Simulation summary

At the PET-OMat-S (machine-learned potential) level, PbSi3C2Ge2 [Amm2] shows a softest optical mode frequency at q = 0 (negative if unstable) of 32.44 cm^-1.
At the GGA-PBE level, rhombohedral bismuth iron oxide [R3c] (at a pressure of 2 GPa) shows an atomic volume of 13 Å³ per atom. In experiments on BiFeO3 (R3c) at ambient pressure, the volume is 12.47 Å³/atom (295 K, diffraction).
At the DFT-LDA level, WMoS₄ [P3̄m1] (-3% equibiaxial strain in (0001), other strain components zero) shows an energy relative to the unstrained structure of 33.11 meV/atom and a direction-averaged in-plane stress σ_ip (positive for tension) of -11.05 GPa.
At the HSE03 level, siderite (iron(II) carbonate) [R3̄c] (FM) shows a net magnetic moment μ of 0.8 μB per atom.
According to GGA-PBEsol, HfPtAl2 [Pmc21] has an atomic volume of 17 Å³ per atom.
According to SevenNet-l3i5 (machine-learned potential), Hf₂Zr₂Si₃Ge [Pm] has a G_Hill of 58.85 GPa and a Young's modulus E in the Hill approximation of 152.9 GPa.
According to DFT-LDA, V₃TaNb₂C₆ [P6̄] has a calculated bandgap of 0.0 eV.
According to PET-OMat-S (machine-learned potential), a two-dimensional (2D) nanosheet of Ge₂MoCrTe₆ (both in-plane lattice constants changed by -1%) has an energy relative to the unstrained structure of 1.607 meV/atom and a mean in-plane 2D stress (positive = tensile) of -0.620 N/m.
According to GGA-PBEsol, α-cristobalite silicon(IV) oxide [P4₁2₁2] (+2% equibiaxial strain in (100), other strain components zero) has an average nearest-neighbour interatomic distance of 1.619 Å, a minimum distance from O to its nearest neighbors of 1.618 Å and a first-shell O bond distance (max.) of 1.620 Å.
According to PBE+D3(BJ), Al2AsP [P3m1] (P3m1 order with 17% unlike pairs) (remark: doubtful: it includes the strain energy of another functional's geometry) has a formation enthalpy of -0.5 eV atom⁻¹.
At the GGA-PBE level, NbWCN [P3m1] ((0001) in-plane biaxial strain of -1.2%) shows an a of 2.927 Å, a c-axis lattice parameter of 17.32 Å, a mass per unit volume of 11.73 g/cm^3, an average nearest-neighbour interatomic distance of 2.183 Å, a minimum distance from N to its nearest neighbors of 2.150 Å and a first-shell N bond distance (max.) of 2.320 Å.
At the GGA-PBEsol level, Sn7Si5 [P3m1] shows an atomic volume of 28 Å³ per atom.
At the PBE+D3(BJ) level, β-gallium monosulfide (ε_[11̄00] = +0.75%, uniaxial) shows a low-frequency dielectric constant of 9. In the lab, unstrained GaS (P63/mmc) shows a static permittivity of 8.63 (average over crystal directions).
According to MACE-MPA-0 (machine-learned potential), NaTi₂O₃ [P3̄m1] (ε_[112̄0] = -3.6%, uniaxial) has an energy relative to the unstrained structure of 5.661 meV/atom and an axial stress under uniaxial loading (tensile positive) of -4.682 GPa.
According to DFT-LDA, 2H-plumbous iodide [P3̄m1] ((0001) in-plane biaxial strain of +3%) has a softest optical mode frequency at q = 0 (negative if unstable) of 61.15 cm^-1.
According to GGA-PBEsol, Sr₂TiN₂Br₂ [I4/mmm] (at a pressure of 15 GPa) has an atomic volume of 16 Å³ per atom.
According to GGA-PBEsol, MnNiF₄ [Cmmm] ((001) in-plane biaxial strain of +1%) has an atomic volume of 12 Å³ per atom.
According to DFT-LDA, SrAl₄ [I4/mmm] has a softest optical mode frequency at q = 0 (negative if unstable) of 60.34 cm^-1.
According to PET-OMAD-S (machine-learned potential), Sc₂Ge₂Te₅ [P3̄m1] (ordered, space group P3̄m1, 0% unlike pairs) (remark: doubtful: it includes the strain energy of another functional's geometry) has an E − E(P3̄m1 order, 29% unlike pairs) of 37.19 meV/atom.
According to GGA-PBE, MnFePtCo [Pmmm] (+1% biaxial strain in the (100) plane, other dimensions held) (remark: doubtful) has a mean density of states in a window of roughly ±0.4 eV centred on E_F of 1.163 states/eV per atom, a maximum atom-resolved spin moment of 3.130 μ_B, an energy relative to the unstrained structure of 1.925 meV/atom and a direction-averaged in-plane stress σ_ip (positive for tension) of 2.409 GPa.
At the LAK level, TiMo [R3̄m] shows an atomic volume of 17 Å³ per atom.
According to GGA-PBE, Fe2Co3Pt [Cmmm] (-1% biaxial strain in the (001) plane) has a mean density of states in a window of roughly ±0.2 eV centred on E_F of 0.898 states/eV per atom, a spin polarization P close to the Fermi level of -66.03 %, a maximum atom-resolved spin moment of 2.798 μ_B, an energy relative to the unstrained structure of 1.502 meV/atom and a direction-averaged in-plane stress σ_ip (positive for tension) of -1.647 GPa.
At the GGA-PBEsol level, MgZnSe₂ [P3m1] ((0001) in-plane biaxial strain of +1.6%) shows an atomic volume of 25 Å³ per atom.
At the GGA-PBE level, cubic zirconium oxide sulfide shows an atomic volume of 16 Å³ per atom. Experimentally, ZrOS (P213) has a volume of 15.40 Å³/atom (diffraction).